First-principles data

* As1 Cs1 Fe2 Si1 [I4mm, no. 107], +1.5% equibiaxial strain in (001): r2SCAN meta-GGA D(E) averaged from about 0.2 eV below to about 0.2 eV above E$_F$ 0.494 states/eV per atom, spin polarization ratio near the Fermi energy -51.20 %, maximum local spin moment 1.703 Bohr magnetons
* B6 Fe4 La3 Ru4 [Fmm2, no. 42], shear strain of +1.5% between the [010] and [100] directions: DFT (PBEsol) average nearest-neighbor distance 2.222 Å, shortest Ru nearest-neighbour distance 2.165 Å, maximum distance from Ru to its first-shell neighbors 2.257 Å
* Co1 Fe1 Mn1 Ni1 [Amm2, no. 38], constrained to the MnFeCoPd lattice: DFT (PBEsol) net magnetization 2.27 Bohr magnetons per atom [lab value: unstrained Co1 Fe1 Mn1 Ni1 (fcc, Fm-3m): saturation moment per atom 0.19 μB (as-cast, not at 0 K)]
* ordered Sn$_{0.25}$Ge$_{0.75}$ [P3m1, no. 156]: DFT-LDA (remark: without LO-TO splitting) highest phonon wavenumber at q = 0 (without LO–TO splitting) 280 cm-1
* Ge1 S1 Se1 [P$\bar{3}$m1, no. 164]: PBE+D3(BJ) softest optical mode frequency at q = 0 (negative if unstable) 28.99 cm-1
* Na1 O1 S1 Y1 [P3m1, no. 156]: DFT (PBEsol) theoretical density 2.666 g/cm3, average nearest-neighbor distance 2.265 Å, a-axis lattice constant 4.247 Å, c 6.379 Å, Na-site bond length averaged over the 2 nearest neighbours 2.540 Å
* tantalum diselenide, isolated sheet, under an in-plane biaxial strain of +1%: DFT (PBEsol) softest optical mode frequency at q = 0 (negative if unstable) 132.7 cm-1
* rhombohedral tungsten disulfide, -1% equibiaxial strain in (10$\bar{1}$0): PBE+D3(BJ) softest optical mode frequency at q = 0 (negative if unstable) 297.0 cm-1
* ordered Sn$_{0.5}$Ge$_{0.5}$O$_2$ [Cmmm, no. 65]: DFT (PBE) (remark: without LO-TO splitting) highest phonon wavenumber at q = 0 (without LO–TO splitting) 744 cm-1
* Ca4 Cd1 Li2 Zn1 [R$\bar{3}$m, no. 166]: DFT (PBEsol) D(E) averaged from about 0.2 eV below to about 0.2 eV above E$_F$ 0.971 states/eV per atom
* Pb2ZrSnO6 [Pmm2], -1.5% uniaxial strain along [100]: r2SCAN meta-GGA hole eff. mass (directional harmonic avg.) 0.898 m₀, strain energy per atom 2.385 meV per atom, axial stress under uniaxial loading (tensile positive) -3.321 GPa
* cobalt digermanide [Cmce, no. 64]: AM05 ΔH$_f$ -0.26 eV atom⁻¹
* Bi1 Sb3 Te6, isolated sheet, under an in-plane biaxial strain of +0.5%: LAK EA 4.05 eV
* cubic elpasolite Cs$_2$NaFeF$_6$: BLYP volume per atom 17.6 Å3/atom [lab value: volume 16.68 Å³/atom (diffraction)]
* Cr1 Cs1 Na1 O3 [Cmcm, no. 63]: PBE+U volume per atom 16.0 Å3/atom
* bismuth triiodide [P$\bar{3}$1m, no. 162]: PBE+D3(BJ) (remark: without LO-TO splitting) highest phonon wavenumber at q = 0 (without LO–TO splitting) 140 cm-1
* ordered Al$_{0.5}$Ga$_{0.5}$N [Pmma, no. 51]: rev-vdW-DF2 computed band gap E$_g$ 1.51 eV
* Cl1 Co2 N1 [P3m1, no. 156]: r2SCAN meta-GGA (remark: doubtful: it includes the strain energy of another functional's geometry) ΔH$_f$ -0.06 eV atom⁻¹
* α-Ga2O3 [R-3c], +2% biaxial strain in the (0001) plane: DFT (PBEsol) strain energy per atom 10.42 meV per atom, ⟨σ$_∥$⟩ (tension positive) 8.678 GPa
* Ru4N [Pm-3m], on the lattice of Fe4N: r2SCAN+rVV10 computed band gap E$_g$ 0.00 eV
* Ca4 O5 Zn1 [I4/mmm, no. 139], uniaxial [001] strain of -1.5%: PET-MAD-S 1.6+D3(BJ) (machine-learned potential) strain energy per atom 2.032 meV per atom, axial stress under uniaxial loading (tensile positive) -3.474 GPa
* ordered Hf$_{0.25}$Zr$_{0.75}$O$_2$ [P1, no. 1]: DFT (PBEsol) volume per atom 11.6 Å3/atom
* C3 N3 Nb4 V2 [P3m1, no. 156], +1% equibiaxial strain in (11$\bar{2}$0): PET-OMat-S (machine-learned potential) strain energy per atom 2.700 meV per atom, ⟨σ$_∥$⟩ (tension positive) 4.011 GPa
* ordered Cd$_{0.2}$Zn$_{0.8}$Se [I$\bar{4}$m2, no. 119]: Stillinger-Weber (force field) volume per atom 23.7 Å3/atom
* ordered Mg$_{0.5}$Cd$_{0.5}$F$_2$ [Cmmm, no. 65]: DFT (PBEsol) (remark: without LO-TO splitting) highest phonon wavenumber at q = 0 (without LO–TO splitting) 483 cm-1
* anatase TiO2 [I41/amd]: DFT (PBE) theoretical density 3.777 g/cm3, average nearest-neighbor distance 1.948 Å, a-axis lattice constant 3.803 Å, c 9.712 Å, Ti-site bond length averaged over the 6 nearest neighbours 1.967 Å [lab value: density 3.9 g/cm³ (anatase, theoretical density), a = 3.78, c = 9.51 Å (anatase, single crystal)]
* aluminum tantalate [C2/c, no. 15], +0.75% equibiaxial strain in (001): DFT (PBEsol) volume per atom 9.5 Å3/atom [lab value: unstrained AlTaO4 (C2/m): volume 11.73 Å³/atom (diffraction)]
* W5Mo3 [P2], +3.38% shear strain between [001] and [010]: DFT (PBE) D(E) averaged from about 0.2 eV below to about 0.2 eV above E$_F$ 0.512 states/eV per atom, strain energy per atom 7.708 meV per atom, shear stress component 4.469 GPa
* Pb3Si [P3m1]: PET-MAD-S 1.6 (machine-learned potential) softest optical mode frequency at q = 0 (negative if unstable) 14.92 cm-1
* FeNiN [P4/mmm], +1% biaxial strain in the (001) plane: DFT (PBE) net magnetization 0.81 Bohr magnetons per atom
* cubic mercury telluride [F$\bar{4}$3m, no. 216], uniaxial [110] strain of +0.8%: DFT-LDA strain energy per atom 0.263 meV per atom, axial stress under uniaxial loading (tensile positive) 0.309 GPa
* 3R-lithium titanium disulfide [R$\bar{3}$m, no. 166]: PET-OMat-S (machine-learned potential) elastic stiffness constant C$_{44}$ 33.43 GPa, Hill-averaged Poisson ratio 0.238, aggregate compressional wave velocity V$_P$ 6.147 km s⁻¹, S-wave velocity of the polycrystalline material 3.606 km s⁻¹, elastic Debye temperature θ$_D$ 471.6 K